Computed values

We ran GGA-PBEsol on double perovskite Sr$_2$YTaO$_6$ (at 8 GPa) and found that its cell volume per atom is 13 Å³ per atom. Experimentally, Sr2YTaO6 (P21/c) at ambient pressure has a volume of 14.04 Å³/atom (293 K, diffraction).
We ran SCAN on AgBiTe$_2$ [I$\bar{4}$2d, #122] (remark: doubtful) and found that its m$_e$* is 0.74 m0.
We ran N12 on Sr$_6$SnO$_8$ [Fm$\bar{3}$m, #225] and found that its formation enthalpy is -2.5 eV/atom.
When HgCoC4N4Se4 [I-4] (-1.6% biaxial strain in the (001) plane) is calculated with GGA-PBEsol (remark: doubtful: it relaxed to a cell whose proportions differ from the given one's by over 8%), the net magnetic moment μ is 0.2 μB per atom.
When InGa4AsPSb3 [P1] is calculated with r²SCAN, the calculated band gap E$_g$ is 0.3 eV.
We ran r²SCAN on Nb$_5$Mn [P4/mmm, #123] (+2% uniaxial strain along [100]) and found that its lattice parameter c is 9.770 Å, its density is 8.546 g cm⁻³, its mean distance to the closest neighbouring atom is 2.767 Å, its shortest Mn–X distance (X in the first shell) is 2.713 Å, its longest Mn bond length in the first coordination shell is 2.713 Å and its average lateral strain is -0.693 %.
We ran GGA-PBEsol on KSbF$_6$ [R$\bar{3}$, #148] (on the lattice of KUF6) and found that its modulus of rigidity (Hill average) is 2.22 GPa, its E$_{VRH}$ is 6.05 GPa, its C$_{11}$ is 14.51 GPa, its C$_{12}$ is 9.70 GPa and its C$_{13}$ is 4.39 GPa.
When In$_2$Al$_5$P$_6$As [R3m, #160] (+0.75% biaxial strain in the (11-20) plane) is calculated with r²SCAN, the hole conductivity effective mass (directional harmonic mean) is 0.365 m0, the ΔE vs. the undeformed cell is 1.296 meV atom⁻¹ and the average in-plane normal stress (+ tensile, − compressive) is 1.253 GPa.
When Al$_3$BN$_2$Sb$_2$ [Pm, #6] is calculated with r²SCAN+D4+SOC, the calculated band gap E$_g$ is 0.0 eV.
When Pb$_3$CdSSe$_3$ [Imm2, #44] (-1% uniaxial strain along [100]) is calculated with M06-SX, the calculated direct band gap is 1.720 eV.
We ran r²SCAN on NbSbO5 [P4/nmm] (on the lattice of NbVO5) and found that its compression modulus is 127 GPa.
We ran r²SCAN on ZrTi$_5$O$_8$ [Cmmm, #65] and found that its formation enthalpy is -3.0 eV/atom.
When Zr$_3$O [R$\bar{3}$c, #167] (+2.25% uniaxial strain along [11-20], other dimensions held) is calculated with LDA, the density of states within about 0.2 eV of the Fermi energy is 0.457 states/eV per atom, the ΔE vs. the undeformed cell is 5.985 meV atom⁻¹ and the uniaxial stress σ (positive in tension) is 4.791 GPa.
We ran TASK on Be$_2$CuScTe$_4$ [I$\bar{4}$2m, #121] (on the lattice of Be2CuGaTe4) and found that its hole conductivity effective mass (directional harmonic mean) is 0.844 m0.
We ran HSE06+D3 on C$_7$H$_7$ClN$_2$S [P$\bar{1}$, #2] (at 2 GPa) and found that its cell volume per atom is 10 Å³ per atom. Measurements on C7H7ClN2S (P-1) at ambient pressure find a volume of 11.51 Å³/atom (100 K, diffraction).
When PtCo2Ni2Si10 [R3m] (at 3 GPa) is calculated with PET-MAD-S 1.6 (machine-learned potential), the cell volume per atom is 13 Å³ per atom.